HSE06+D3(BJ) predicts that C2H6Br5SeTa [Cmc21, orthorhombic] (under an applied pressure of 1 GPa) has a theoretical E_g of 2.8 eV.
DFT (PBEsol) predicts that LiF2H [R-3m] (+1.5% biaxial strain in the (11-20) plane) has an ε(0) of 8.
DFT (PBEsol) gives Ti5Pt4NiGe5 [R3m, rhombohedral] (under an applied pressure of 1.5 GPa) a theoretical direct gap E_g,dir of 1.214 eV.
PBE+U gives EuCrSb3 [Pbcm, orthorhombic] a volume of 26 Å³/atom.
Measurements on unstrained HfSe2 (P-3m1) find a band gap of 1.1 eV. HSE06+D3 predicts that CdI2-type hafnium diselenide (under +3.38% shear between [11-20] and [1-100]) has a theoretical E_g of 1.0 eV.
DFT (PBEsol) predicts that Co2Fe5Pd [Imm2, orthorhombic] has a volume of 12 Å³/atom.
CHGNet 0.3.0 (machine-learned potential) predicts that CoGeF4 [Pmn21, orthorhombic] (remark: doubtful: it relaxed to a cell whose proportions differ from the given one's by over 8%; without LO-TO splitting) has a highest phonon wavenumber at q = 0 (without LO–TO splitting) of 441 cm⁻¹.
PET-OMat-S (machine-learned potential) predicts that potassium hexafluorozirconate (K2ZrF6) [P-62m, hexagonal] has a wavenumber of the lowest-lying optical phonon at the Brillouin zone centre (negative if imaginary) of 74.89 cm⁻¹.
DFT (r2SCAN) gives Sc2Ni3Cu3 [R32, rhombohedral] a theoretical E_g of 0.0 eV.
SOGGA gives Ba5Hg [C2/m, monoclinic] a volume of 49 Å³/atom.
DFT-LDA gives CrS [P63/mmc] (on the lattice of CrSe) a theoretical E_g of 0.0 eV.
In the lab, ScRh (Pm-3m) shows a volume of 16.45 Å³/atom (diffraction). DFT (PBEsol) predicts that ScRh [P4/mmm, tetragonal] has a volume of 16 Å³/atom.
r²SCAN+D3(BJ) predicts that Cs6OSe2 [P-3m1, trigonal] (under an applied pressure of 0.5 GPa) has a theoretical direct gap E_g,dir of 2.434 eV.
DFT (r2SCAN) predicts that Cs2Cu2ZrTe4 [C222, orthorhombic] (biaxially strained by -0.75% in the (001) plane) has a strain energy per atom of 0.685 meV per atom and an average of the two in-plane principal stresses (tension taken as positive) of -0.379 GPa.
hybrid DFT (HSE06) predicts that Cd2SnSe3S [Cm, monoclinic] (+2.4% strain applied along the [001] axis) has a d_max from Cd to its first coordination shell of 2.674 Å and a mean transverse strain ε_trans of -0.700 %.
DFT (PBEsol) predicts that Ba5In [P4/mmm] has a volume of 51 Å³/atom.
DFT (r2SCAN) predicts that NiGaSe2 [Amm2, orthorhombic] has a crystal density of 5.704 g/cm³, a mean distance to the closest neighbouring atom of 2.353 Å, a lattice constant a of 7.780 Å, a unit-cell parameter b of 7.806 Å and a unit cell dimension c of 10.98 Å.
rev-vdW-DF2 predicts that AgBr4 [C2/m] (remark: doubtful) has a N(E) within ~0.2 eV of E_F of 0.532 states/eV per atom.
optB88-vdW predicts that Hf5ZrC2 [C2] (on the lattice of Hf5ZrO2) has a N(E) within ~0.2 eV of E_F of 0.757 states/eV per atom.
Measurements on unstrained MgTe (F-43m) find a band gap of 3.5 eV (quoted in the Experimental column of Table 1). M06-SX predicts that NiAs-type magnesium telluride [P63/mmc, hexagonal] (biaxially strained by +3% in the (0001) plane) has a theoretical direct gap E_g,dir of 2.365 eV, a direction-averaged hole mass m_h (harmonic mean) of 0.295 m0, a strain energy per atom of 15.28 meV per atom and an average of the two in-plane principal stresses (tension taken as positive) of 3.028 GPa.
DFT (PBEsol) predicts that NaFeP [P4/nmm, tetragonal] (remark: without LO-TO splitting) has a highest phonon wavenumber at q = 0 (without LO–TO splitting) of 412 cm⁻¹.
DFT (PBEsol) gives Mg2Y6N [Fm-3m] a heat of formation of -0.4 eV atom⁻¹.
AM05 predicts that Pd2AuAl [P4/mmm, tetragonal] has an elastic-constant Debye temperature T_D of 281.2 K.
r²SCAN+rVV10 gives PtSnMoTe6 [P3m1] a N(E) within ~0.2 eV of E_F of 0.507 states/eV per atom.